DFT results

At the vdW-DF3-opt1 level, rocksalt NZr (Fm-3m) (uniaxially strained by +1.5% along [111]) shows an electronic density of states near the Fermi level (within about 0.2 eV) of 0.332 states/eV per atom, a Fermi-surface average of vF of 10.01 10⁵ m/s, a strain-induced change in total energy of 2.577 meV per atom and an axial stress under uniaxial loading (tensile positive) of 4.728 GPa. At the LDA level, tetragonal Ga₂TiZn (P4/mmm) shows a volume of 14.1 Å3/atom. At the r2SCAN level, Al4CO4 (Cmc21) (+2% uniaxial strain along [010], other dimensions held) shows a static relative permittivity of 6.0. According to PET-MAD-S 1.6 (machine-learned potential), tetragonal Ca₂HSb (P4/nmm) has a G_Hill of 31.42 GPa, a polycrystalline Young's modulus (Hill) of 75.48 GPa, an elastic stiffness constant C11 of 79.31 GPa, an elastic stiffness constant C12 of 25.14 GPa, an elastic stiffness constant C13 of 14.03 GPa and an elastic stiffness constant C33 of 116.1 GPa. In experiments on unstrained AuIn2 (Fm-3m), the volume is 22.91 Å³/atom (diffraction). At the r2SCAN+SOC level, fluorite-type AuIn₂ (uniaxially strained by -1.6% along [111]) shows a volume of 23.3 Å3/atom. According to rVV10, monoclinic PtSSe (P2/m) has a volume of 21.3 Å3/atom. At the LDA level, PbGe9Si2 (P3m1) shows an enthalpy of formation of 0.11 eV atom⁻¹. At the r2SCAN0 level, cubic GeMg₆O₈ (Fm-3m) ((001) biaxial strain, ε∥ = -4.5%, ε⊥ = 0) shows a computed band gap of 7.99 eV. At the vdW-DF level, orthorhombic InN₄ScY₂ (Cmmm) shows a harmonic mean of the directional hole effective masses of 0.372 m₀. According to HSE06, orthorhombic Al₃As₄In (Pmm2) has an a-axis lattice constant of 4.088 angstrom, a lattice constant b of 8.185 angstrom, a c-axis lattice parameter of 5.779 angstrom, a theoretical density of 4.254 g/cc and an average nearest-neighbor distance of 2.478 angstrom. At the r2SCAN+D3(BJ)-ATM level, monoclinic OSZn₂ (Cm) shows a volume of 15.1 Å3/atom. According to r2SCAN, tetragonal HgK₂Se₄Sn (I-42m) (-3% (001) biaxial strain) has a lowest Γ-point phonon frequency excluding acoustic modes (imaginary reported as negative) of 37.98 cm^-1. At the HSE06 level, tetragonal CsNbSe₄Tl₂ (I-42m) shows a computed smallest valence-to-conduction band gap at the same k-point of 2.898 eV. At the HSE06+D3(BJ) level, monoclinic GaInTe₃ (P2₁/m) shows a computed band gap of 0.48 eV. According to rVV10, NiAl2S4 (C2/m) has a theoretical density of 2.885 g/cc, an average nearest-neighbor distance of 2.268 angstrom, an a-axis lattice constant of 6.328 angstrom, a lattice constant b of 3.651 angstrom, a c-axis lattice parameter of 12.00 angstrom and a β (conventional cell) of 90.03 deg. At the HSE06 level, alpha-N₂SZr₂ shows a computed smallest valence-to-conduction band gap at the same k-point of 2.642 eV.